Computed values

With DFT-LDA, we obtain for Ta2NbC3 in P-3m1 a bulk modulus of 352 GPa. Calculations on Zn2Li2AsP in P-4m2 with PET-OMAD-S (machine-learned potential) yield an elastic Debye temperature of 430.0 K. Calculations on the (001) surface of rock-salt MgS in Fm-3m (12.9 Å film) with DFT-LDA yield an electron affinity of 3.35 eV. With DFT (PBEsol), we obtain for a Ga atom occupying a Ge lattice site in GeSi2N4 in P2_1/m (1 in every 4 substituted) (remark: doubtful: the moment doesn't fit the electron count, so bands are partly filled on this k-mesh) a calculated widest gap near the Fermi level of 3.514 eV and a calculated gap between filled and empty levels of 0.000 eV. Calculations on a neutral O monovacancy (site 1 of 6) in CuSnO2 in Pm (pure-element reservoirs, 24-atom supercell) with WC (remark: doubtful: it includes the strain energy of another functional's geometry) yield a defect formation energy of 2.62 eV. Calculations on the (100) surface plane of VScGe2 in Pmn2_1 (5.6 Å thick film) with DFT-LDA yield a work function of 3.79 eV. Calculations on the (100) surface plane of Sn2La in Cmmm (4.5 Å thick film) with DFT (PBEsol) yield a mean distance to the nearest neighbour of 3.087 Å, a distance between the film's outermost nuclei of 3.326 Å and a shortest distance between two atoms of 2.970 Å. With TPSS, we obtain for the (100) surface plane of Ga3In2PAs4 in I-4m2 (6.1 Å thick film) an ionization potential of 4.89 eV. With HSE03, we obtain for BiSnSbTe4 in R3m a calculated smallest direct gap of 0.384 eV. With vdW-DF-C09, we obtain for the (10-10) surface plane of SnC in P6_3mc (film thickness: 12.3 Å, termination: H) (remark: doubtful: it includes the strain energy of another functional's geometry) a surface energy relative to the bulk and H2 molecules of -0.044 J/m². With DFT (PBEsol), we obtain for an In atom occupying a Ca lattice site in CdCaLi4Ge2 in R-3m (1 in every 4 substituted) (remark: doubtful: it includes the strain energy of another functional's geometry) a substitution energy of 0.63 eV. Calculations on a Zn atom occupying an Al lattice site in AlGa2Sb3 in P3m1 (1 in every 4 substituted) with PBE+D3 yield a calculated gap between filled and empty levels of 0.000 eV. Calculations on orthorhombic tridymite (SiO2) in C222_1 with DFT-LDA yield a calculated smallest direct gap of 6.219 eV. In experiments on SiO2 (P42/mnm), the optical gap is 8.75 eV (single crystal, 290 K, optical absorption threshold). With DFT-LDA, we obtain for the (001) surface plane of ordered Hf0.5Zr0.5O2 in P2_1/c (5.3 Å thick film) a calculated band gap of 3.50 eV. Calculations on In4GaPAs4 in R3m with DFT (PBEsol) yield a bulk modulus of 59 GPa. Calculations on the (100) surface plane of ZrCoP2 in P4/nmm (5.4 Å thick film) with DFT (PBE) yield a surface energy of 1.63 J/m². With PET-OMAD-S (machine-learned potential), we obtain for GeBiTe2 in R-3m a shear modulus (Hill average) of 18.03 GPa, a Young's modulus (Hill average) of 48.49 GPa, an elastic constant C11 of 72.16 GPa, an elastic constant C12 of 29.47 GPa, an elastic constant C13 of 49.87 GPa and an elastic constant C33 of 74.62 GPa. Calculations on InCl in Cmcm with r2SCAN meta-GGA yield a lattice constant a of 4.291 Å, a lattice constant b of 12.34 Å, a lattice constant c of 4.445 Å, a density of 4.241 g/cm³, a mean distance to the nearest neighbour of 2.820 Å and a shortest distance between two atoms of 2.820 Å. Experiment gives it a density of 4.18 g/cm³ (red form). Calculations on a neutral Se-on-W antisite (next to 6 Se) in ordered WS0.5Se1.5 in P3m1 (periodic cell with 24 atoms) with PBE+D3(BJ) yield a calculated widest gap near the Fermi level of 0.291 eV and a calculated gap between filled and empty levels of 0.000 eV. With DFT-LDA, we obtain for the (11-20) surface plane of VBC in P-6m2 (5.5 Å thick film) a density of states within about 0.2 eV of the Fermi level of 0.572 states/eV per atom. Calculations on Se substituting for C in TiTaCN in R3m (1 in 7) with r2SCAN meta-GGA yield a lattice constant a of 3.147 Å, a lattice constant c of 15.37 Å, a mean distance from the doped site to its 6 nearest neighbours of 2.496 Å and a change in volume per atom of 5.254 %. With PET-OMat-S (machine-learned potential), we obtain for the (11-20) surface of AgInS2 in P3m1 (4.1 Å film) a surface energy of 0.15 J/m². Calculations on the (001) surface plane of rock-salt LiBr in Fm-3m (13.5 Å thick film) with DFT (PBEsol) yield a mean distance to the nearest neighbour of 2.646 Å, a distance between the film's outermost nuclei of 10.95 Å and a shortest distance between two atoms of 2.570 Å. With r2SCAN meta-GGA, we obtain for the (010) surface plane of CSi7 in Cm (7.3 Å thick film) a density of states within about 0.2 eV of the Fermi level of 0.161 states/eV per atom. Calculations on a neutral S-on-Se antisite in ordered In2S2.5Se0.5 in C2 (pure-element reservoirs, 40-atom supercell) with DFT (PBE) (remark: doubtful: it includes the strain energy of another functional's geometry) yield a defect formation energy of -0.23 eV. Calculations on a neutral Al monovacancy (6-fold site) in δ-Ni2Al3 (supercell of 30 atoms, under nickel-rich conditions) with PET-OMat-S (machine-learned potential) yield a defect formation energy of 1.79 eV. With r2SCAN meta-GGA, we obtain for B substituting for C in Ta2TiCN2 in Pm (16.7% B) a density of states within about 0.4 eV of the Fermi level of 0.380 states/eV per atom. With DFT (PBE), we obtain for In2GaAlSb2As2 in Cm an energy of mixing from In2GaAlSb4 and In2GaAlAs4 in the Cm structure of 17.41 meV/atom. Calculations on a neutral Al interstitial in GaAl3N4 in P3m1 (32-atom cell) with DFT (PBEsol) yield a largest shift of a host atom of 1.150 Å. Calculations on the (11-20) surface plane of ordered Na0.75Li0.25S in P-6m2 (4.3 Å thick film) with PET-OMAD-S (machine-learned potential) yield a surface energy of 0.36 J/m². With DFT (PBEsol), we obtain for the (010) surface plane of Zn2SO in Cm (5.2 Å thick film) a mean distance to the nearest neighbour of 1.993 Å, a distance between the film's outermost nuclei of 4.108 Å and a shortest distance between two atoms of 1.867 Å. With DFT (PBEsol), we obtain for the (11-20) surface of hexagonal WO3 in P6/mmm (4.9 Å film) a surface energy of 2.01 J/m².